Computed values

ordered Sr0.75Ca0.25AuSb in Fmm2, #42; DFT-PBEsol; density of states within about 0.4 eV of the Fermi level 0.288 states/eV per atom; highest zone-centre vibration of the computed cell 182.3 cm⁻¹
Sn8Co3Fe in P422, #89; BEEF-vdW; density of states within about 0.4 eV of the Fermi level 0.787 states/eV per atom; energy of mixing from FeSn2 and CoSn2 in the I4/mcm structure 20.40 meV/atom
Co4W2NbZrTa4 in Amm2, #38, (001)-plane biaxial strain: +1.5%; mBEEF; density of states within about 0.4 eV of the Fermi level 0.901 states/eV per atom
Pd2TaHf3Si4 in Cm, #8; DFT-PBEsol; density of states within about 0.4 eV of the Fermi level 0.474 states/eV per atom; shear modulus (Hill average) 104.4 GPa; Young's modulus (Hill average) 263.5 GPa; highest zone-centre vibration of the computed cell 488.5 cm⁻¹; energy of mixing from Hf2PdSi2 and Ta2PdSi2 in the Immm structure -4.171 meV/atom; Poisson's ratio (Hill average) 0.262
Sc2PS in P4/mmm, #123; DFT-PBEsol; density of states within about 0.4 eV of the Fermi level 0.355 states/eV per atom; shear modulus (Hill average) 73.83 GPa; Young's modulus (Hill average) 180.5 GPa; highest zone-centre vibration of the computed cell 351.7 cm⁻¹; Poisson's ratio (Hill average) 0.222; longitudinal speed of sound in a polycrystal 7.556 km/s
Al6AgCuNi4 in C2/m, #12, at the lattice parameters of Ti4CuAgAl6; DFT-PBEsol; density of states within about 0.4 eV of the Fermi level 0.459 states/eV per atom
FeCrV4Nb6 in C2/m, #12; DFT (r2SCAN); density of states within about 0.4 eV of the Fermi level 1.180 states/eV per atom; shear modulus (Hill average) 30.60 GPa; Young's modulus (Hill average) 87.15 GPa; highest zone-centre vibration of the computed cell 270.3 cm⁻¹; energy of mixing from Nb3V2Cr and Nb3V2Fe in the Cmmm structure -3.437 meV/atom; Poisson's ratio (Hill average) 0.424
CsSbN in C2/m, #12; revTPSS; density of states within about 0.4 eV of the Fermi level 0.632 states/eV per atom
Sn3NbS8 in P-3m1, #164, P = 0.5 GPa; TPSS; density of states within about 0.4 eV of the Fermi level 0.293 states/eV per atom
ordered Sr0.5Ca0.5NiAgSi2 in C222, #21; hybrid DFT (HSE06); density of states within about 0.4 eV of the Fermi level 0.387 states/eV per atom; shear modulus (Hill average) 47.32 GPa; Young's modulus (Hill average) 121.7 GPa; highest zone-centre vibration of the computed cell 363.5 cm⁻¹; energy of mixing from CaNiAgSi2 and SrNiAgSi2 in the I-4m2 structure 3.910 meV/atom; Poisson's ratio (Hill average) 0.286
Al4YZn in P-3m1, #164, at the lattice parameters of MgYAl4; hybrid DFT (HSE06); density of states within about 0.4 eV of the Fermi level 0.396 states/eV per atom
Ga4Mn in Im-3m, #229, (111)-plane biaxial strain: +2%; hybrid DFT (HSE06); density of states within about 0.4 eV of the Fermi level 0.262 states/eV per atom; largest spin moment on one atom 3.147 μB; energy relative to the unstrained cell 7.102 meV/atom; mean in-plane stress, positive in tension 3.019 GPa; vs observed: Ga4Mn (Im-3m): ordered moment = 0.8 μB (for Mn, at 1.5 K, by neutron powder diffraction, on a polycrystal)